Calculated properties

DFT-PBEsol predicts that Rh7Ir3 (space group C2/m) has a shear modulus of 195 GPa and a Young's modulus of 487 GPa.
DFT-r2SCAN predicts that monoclinic Cd3GaSr2 (space group Cm) has a shear modulus of 22 GPa and a Young's modulus of 55 GPa.
DFT-r2SCAN gives cubic AsMnNi6 (space group Fm-3m) a shear modulus of 86 GPa and a Young's modulus of 224 GPa.
DFT-r2SCAN predicts that A15 SiV3 (space group Pm-3n) has a shear modulus of 87 GPa and a Young's modulus of 228 GPa. As measured, SiV3 (Pm-3n) has a Young's modulus of 213 GPa (ultrasonic).
r2SCAN+U gives triclinic CaCo3Ni8O32P8 (space group P1) a shear modulus of 52 GPa and a Young's modulus of 133 GPa.
DFT-r2SCAN predicts that orthorhombic CScTa (space group Pmmn) has a shear modulus of 86 GPa and a Young's modulus of 213 GPa.
r2SCAN+rVV10 gives tetragonal Ga4Sb2SnTe (space group I-42m) a shear modulus of 31 GPa and a Young's modulus of 76 GPa.
DFT-r2SCAN gives SrSeO3 (space group Pnma) a shear modulus of 29 GPa and a Young's modulus of 74 GPa.
r2SCAN+rVV10 predicts that monoclinic As8Ga31NiSb24 (space group Cm) has a shear modulus of 32 GPa and a Young's modulus of 81 GPa.
DFT-r2SCAN gives orthorhombic AlCu4Sc (space group Cmmm) a shear modulus of 60 GPa and a Young's modulus of 155 GPa.
r2SCAN+rVV10 gives orthorhombic MnSe36W17 (space group Amm2) a shear modulus of 35 GPa and a Young's modulus of 86 GPa.
DFT-r2SCAN gives tetragonal AsSc4Se4 (space group I4/m) a shear modulus of 46 GPa and a Young's modulus of 113 GPa.
DFT-r2SCAN gives orthorhombic K2O7Sn3 (space group Pnma) a shear modulus of 47 GPa and a Young's modulus of 122 GPa.
r2SCAN+U predicts that Mg3Ni3MnO8 (space group C2/m) has a shear modulus of 105 GPa and a Young's modulus of 261 GPa.
DFT-r2SCAN predicts that orthorhombic C3MoTi2 (space group Pnma) has a shear modulus of 211 GPa and a Young's modulus of 507 GPa.
DFT-r2SCAN gives tetragonal AgPd15Sn4 (space group P4/mmm) a shear modulus of 42 GPa and a Young's modulus of 117 GPa.
DFT-PBEsol gives Ba2ZnAs2 (space group Ibam) a shear modulus of 21 GPa and a Young's modulus of 54 GPa.
DFT-r2SCAN gives rhombohedral Ga2Ni4Ti3 (space group R-3m) a shear modulus of 53 GPa and a Young's modulus of 142 GPa.
r2SCAN+rVV10 gives β-MoO4Zn a shear modulus of 45 GPa and a Young's modulus of 123 GPa.
DFT-r2SCAN gives tetragonal Sb2V (space group I4/mcm) a shear modulus of 36 GPa and a Young's modulus of 91 GPa.
DFT-r2SCAN gives tetragonal Cu4Ga8Pr (space group I4/mmm) a shear modulus of 38 GPa and a Young's modulus of 101 GPa.
r2SCAN+rVV10 predicts that monoclinic Ni2O9V4 (space group Cc) has a shear modulus of 81 GPa and a Young's modulus of 216 GPa.
r2SCAN+rVV10 gives YGa (space group R-3m) a shear modulus of 34 GPa and a Young's modulus of 83.3 GPa.
DFT-r2SCAN gives tetragonal B2FeIr5Sc2 (space group P4/mbm) a shear modulus of 117 GPa and a Young's modulus of 304 GPa.
DFT-r2SCAN predicts that La3SbSe2 (space group Immm) has a shear modulus of 35 GPa and a Young's modulus of 89 GPa.
DFT-r2SCAN gives cubic Al12Mg16Ti (space group I-43m) a shear modulus of 17 GPa and a Young's modulus of 47 GPa.
DFT-r2SCAN gives orthorhombic B2Ni5Y (space group Immm) a shear modulus of 93 GPa and a Young's modulus of 241 GPa.
DFT-r2SCAN gives trigonal AgF4La (space group P3) a shear modulus of 23.7 GPa and a Young's modulus of 64.8 GPa.
r2SCAN+rVV10 predicts that orthorhombic As4SeTh5 (space group Immm) has a shear modulus of 47 GPa and a Young's modulus of 124 GPa.
DFT-r2SCAN gives orthorhombic Co2Er3Ga9 (space group Immm) a shear modulus of 71 GPa and a Young's modulus of 173 GPa.
DFT-r2SCAN gives Sr2Ho3Te6 (space group C2/m) a shear modulus of 24 GPa and a Young's modulus of 60 GPa.
r2SCAN+rVV10 gives 3R-CCl2Lu2 a shear modulus of 29 GPa and a Young's modulus of 72 GPa.